## rhombohedral Be2 Mg3 N6 Zr2 (No. 166)
r²SCAN results
calculated energy band gap: 1.5 eV

## rhombohedral Ag1 Li5 Nb4 O8 (No. 166)
r²SCAN results
D_calc: 5.74 g/cm3
energy relative to the most stable decomposition products: 27 meV atom⁻¹
energy of cohesion: 5.61 eV/atom
DOS at EF: 0.04 per eV per atom

## orthorhombic Al1 La2 Si2 (No. 63)
r²SCAN results
remark: the magnetic order is undecided
net spin moment: 0.1 μB per atom

## orthorhombic Cs1 K4 O3 Rb1 (No. 40)
r²SCAN results
D_calc: 3.44 g/cm3
energy relative to the most stable decomposition products: 21 meV atom⁻¹
energy of cohesion: 2.60 eV/atom

## tetragonal Cr1 Nb1 O6 V1 (No. 102)
r²SCAN+U results
V/N: 10 Å^3/atom

## monoclinic Cu1 F5 Ni1 (No. 5)
r²SCAN+U results
calculated Eg^dir: 0.85 eV

## AuCl (I41/amd)
r²SCAN+rVV10 results
calculated energy band gap: 1.7 eV

## Rb2MnF6 (Fm-3m)
GGA-PBE results
largest local moment: 2.39 Bohr magnetons
magnetization: 0.00 T
FM stabilisation energy against the most favourable competing order: 0.0 meV per magnetic atom

## cubic palladium hydride (PdH) (No. 216)
GGA-PBEsol results
D_calc: 9.81 g/cm3
DOS at EF: 0.23 per eV per atom

## hexagonal Ge3 La1 Mn1 (No. 194)
r²SCAN results
E_f: -0.5 eV/atom

## trigonal lutetium oxysulfide (Lu2O2S) (No. 164)
r²SCAN results
E_f: -3.5 eV/atom

## trigonal I7 Sc3 Se1 (No. 156)
DD-r²SCANH with spin-orbit coupling results
calculated energy band gap: 2.8 eV

## Ce2W9O27 (Pmmm)
r²SCAN results
remark: the magnetic order is undecided
largest local moment: 0.91 Bohr magnetons
magnetization: 0.00 T
abs(P(EF)): 0.0 %
FM stabilisation energy against the most favourable competing order: -0.7 meV per magnetic atom

## tetragonal Cu1 F4 K1 (No. 140)
HSE results
E_f: -2.0 eV/atom

## orthorhombic Cr1 O6 Ru1 Sr2 (No. 51)
r²SCAN+U results
D_calc: 5.98 g/cm3
energy relative to the most stable decomposition products: 25 meV atom⁻¹

## ZnMoO4 (R-3)
r²SCAN+D4 results
V/N: 14 Å^3/atom
observed: ZnMoO4 (P-1): volume 14.27 Å³/atom (diffraction)

## orthorhombic Cr1 K1 O4 Tl2 (No. 44)
r²SCAN+U results
E_f: -1.5 eV/atom

## Pr2Ti2O5S2 (I4/mmm)
HSE results
remark: 4f levels left out
calculated Eg^dir: 2.05 eV

## monoclinic Cr1 Mo1 O4 (No. 7)
r²SCAN+U results
largest local moment: 2.45 Bohr magnetons
magnetization: 0.74 T
FM stabilisation energy against the most favourable competing order: 10 meV per magnetic atom

## monoclinic Al1 Cl6 Fr3 (No. 11)
DD-RSH-CAM with spin-orbit coupling results
calculated smallest vertical gap relative to the band gap Eg, both from DD-RSH-CAM: 0.02 eV

## trigonal Li2 Mg1 S2 (No. 164)
r²SCAN results
calculated Eg^dir: 4.40 eV

## orthorhombic I2 O4 Pb3 Te1 (No. 38)
r²SCAN results
D_calc: 7.79 g/cm3
energy relative to the most stable decomposition products: -13 meV atom⁻¹
energy of cohesion: 3.60 eV/atom
observed: I2 O4 Pb3 Te1 (tetragonal): density 7.73 g/cm³ (powder, X-ray density)

## Rb2MnTe2 (Ibam)
r²SCAN+rVV10 results
largest local moment: 4.31 Bohr magnetons
magnetization: 0.00 T
FM stabilisation energy against the most favourable competing order: -111 meV per magnetic atom

## NbP2 (Cmc21), no spin
r²SCAN results
calculated energy band gap: 0.0 eV

## monoclinic C1 I1 La1 N2 (No. 11), compare: mixture
LDA against the same mixture results
ΔE_LDA vs. competing-phase mixture: 2 meV atom⁻¹

## cubic cesium auride (CsAu) (No. 221)
r²SCAN+rVV10 results
calculated Eg^dir: 1.67 eV

## tetragonal La2 Rh5 Te3 (No. 115)
r²SCAN results
net spin moment: 0.3 μB per atom

## orthorhombic Ba1 O6 Sr5 (No. 65)
HSE results
E_f: -2.7 eV/atom

## tetragonal Fe1 Mg1 O2 (No. 141)
r²SCAN+U results
calculated Eg^dir: 2.33 eV

## orthorhombic Al1 Ca2 Si2 (No. 63)
r²SCAN results
D_calc: 2.35 g/cm3
energy relative to the most stable decomposition products: 28 meV atom⁻¹
energy of cohesion: 3.90 eV/atom
DOS at EF: 0.28 per eV per atom

## orthorhombic Cs1 Cu1 O2 (No. 63), spin-restricted
r²SCAN results
V/N: 22 Å^3/atom
observed: Cs1 Cu1 O2 (Cmcm): volume 21.59 Å³/atom (diffraction)

## monoclinic rhodium(III) oxide (Rh2O3) (No. 12), start: r²SCAN
G₀W₀@r²SCAN results
minimum direct G0W0 band gap (r2SCAN starting point): 1.79 eV
minimum direct gap minus fundamental gap from G0W0 on top of r2SCAN: 0.02 eV
observed: Rh2O3 (III, Pbca): band gap 1.2 eV